First-principles data

Q: What does GFN1-xTB (tight binding) give for hcp Pd?
A: The volume is 15.9 Å³/atom.
Experiment gives Pd (Fm-3m) a volume of 14.71 Å³/atom (diffraction).

Task: estimate the GGA-PBE result for MoW<sub>2</sub>Zr in P2/m (under an applied pressure of 5 GPa).
Answer: longest distance from Zr to its first shell of neighbours 2.817 Å and change in volume -2.175 %